First-principles data

We ran r2SCAN on Mg5Zn6 [Cmmm] and found that its volume per atom is 17.4 A^3/atom.
When ZrSnS3 [Pnma, no. 62] is calculated with r2SCAN+rVV10, the volume per atom is 24.0 A^3/atom. In experiments on it, the volume is 23.63 Å³/atom (295 K, diffraction).
When AcPt2Al [P63/mmc] is calculated with r2SCAN, the volume per atom is 22.2 A^3/atom.
We ran r2SCAN on bcc V and found that its volume per atom is 13.3 A^3/atom. Measurements on it find a volume of 13.86 Å³/atom (diffraction).
When vacancy-ordered double perovskite Cs2SnBr6 [Fm-3m] is calculated with r2SCAN, the volume per atom is 36.8 A^3/atom.
We ran r2SCAN on K4HfO4 [P-1] and found that its volume per atom is 20.2 A^3/atom.
We ran r2SCANh on YAg16Ga15Te8S24 [P1] and found that its volume per atom is 23.8 A^3/atom.
We ran PBEsol on Zr3NbC4 [C2/m, no. 12] and found that its volume per atom is 12.2 A^3/atom.
When CaLa2SnO6 [R3, no. 146] is calculated with r2SCAN, the volume per atom is 15.2 A^3/atom.
We ran r2SCAN+U on FeSbO4 [Cmmm] and found that its volume per atom is 11.1 A^3/atom.
When Ho2Mn2Co15 [R-3m, no. 166] is calculated with r2SCAN, the volume per atom is 12.8 A^3/atom.
When Cd [Fm-3m, no. 225] is calculated with r2SCAN+rVV10, the volume per atom is 21.1 A^3/atom. When Cd (P63/mmc) is measured, the volume is 21.59 Å³/atom (diffraction).
We ran r2SCANh on Sr6Cu3N5 [P4_2mc, no. 105] and found that its volume per atom is 19.4 A^3/atom. As measured, it has a volume of 19.63 Å³/atom (diffraction).
When HfTiN2 [P4/mmm] is calculated with r2SCAN+rVV10, the volume per atom is 10.6 A^3/atom.
When Rb2CeTe3O12 [R-3m, no. 166] is calculated with r2SCAN, the volume per atom is 16.2 A^3/atom.
When Al6Ge5 [R-3c, no. 167] is calculated with r2SCANh, the volume per atom is 20.0 A^3/atom.
When PrLuO3 perovskite is calculated with r2SCAN, the volume per atom is 14.5 A^3/atom.
When MnZr23N12 [Pmm2, no. 25] (nonmagnetic calculation) is calculated with r2SCAN, the volume per atom is 15.8 A^3/atom.
We ran HSE06 on Na2HfTeO6 [R-3, no. 148] and found that its volume per atom is 11.9 A^3/atom.
We ran r2SCAN on Ca3Bi4 [Cmcm, no. 63] and found that its volume per atom is 32.5 A^3/atom.
When SrPbS2 [P4/nmm, no. 129] is calculated with r2SCAN, the volume per atom is 27.2 A^3/atom.
We ran r2SCAN+U on Sr7Mn4O15 [P2_1/c, no. 14] and found that its volume per atom is 13.1 A^3/atom.
When Hg3Cd8HfSe12 [P1, no. 1] is calculated with r2SCAN+rVV10, the volume per atom is 28.6 A^3/atom.
When CuPd5S8 [F-43m] is calculated with r2SCAN, the volume per atom is 17.9 A^3/atom.